DFT results

1. Rb2MnBr2Cl2 (space group Immm): r²SCAN+U+rVV10 atomic volume 30.4 A^3/atom
2. TiSnSe2 (space group P-6m2): DFT (r2SCAN) local magnetic moment on Ti 0.54 μB, local magnetic moment on Se -0.03 μB
3. ordered Rb0.5K0.5I (space group R-3m): r²SCAN+rVV10 shifted to the HSE06 gap direct absorption onset at α = 1 μm⁻¹ 4.98 eV, calculated absorption onset energy minus bandgap 0.01 eV, direct absorption onset at α = 10 μm⁻¹ 5.81 eV, direct absorption coefficient at 589 nm 0.00 per μm, η_max of an ideal 0.5 μm thick solar cell (direct transitions only) 0.0 %
4. CaAsO2I (space group P2_1/m): DFT (r2SCAN) atomic volume 20.6 A^3/atom
5. NaCl-type cuprous chloride: hybrid DFT (HSE06) calculated minimum direct energy gap 4.21 eV, calculated Eg (with SOC) 2.30 eV; vs expt.: CuCl (F-43m): band gap = 3.39 eV (2 K); CuCl (γ, F-43m): band gap = 3.39 eV
6. Sc2AgSn3 (space group C2/c): DFT (r2SCAN) E_f -0.38 eV per atom
7. KGdTe2O8 (space group Cmcm): DFT (r2SCAN) NN Te–O separation 1.83 Å, NN Gd–O separation 2.26 Å, NN K–O separation 2.69 Å
8. C5H10N3O4P (space group P-1): hybrid DFT (HSE06) calculated minimum direct energy gap 4.32 eV, calculated Eg (with SOC) 4.24 eV
9. LiBa4CuO4(CO3)2 (space group I-42m): DFT (r2SCAN) valence-band hole effective mass within the ab plane 1.4 m_0
10. CsGaSn2F8 (space group P-1): DFT (r2SCAN) effective electron mass at 5° to the ab-plane normal 0.37 m_0, electron effective mass me* at 12° to [1−10] 1.7 m_0, electron effective mass me* at 14° to [110] 2.2 m_0
11. CuBS2 (space group P2_1): r²SCAN shifted to the HSE06 gap refractive index n (λ → ∞) 2.73, electronic part of the relative permittivity (εel) 7.46, n at 589 nm 3.38, optical birefringence (λ → ∞) 0.201, birefringence at 589 nm 0.598, direct absorption onset at α = 1 μm⁻¹ 2.00 eV
12. C8H3BrS3 (space group P2_1/c): r²SCAN+rVV10 E_hull 263 meV atom⁻¹, cohesive energy Ec 5.11 eV per atom, mass density 2.13 g/cm³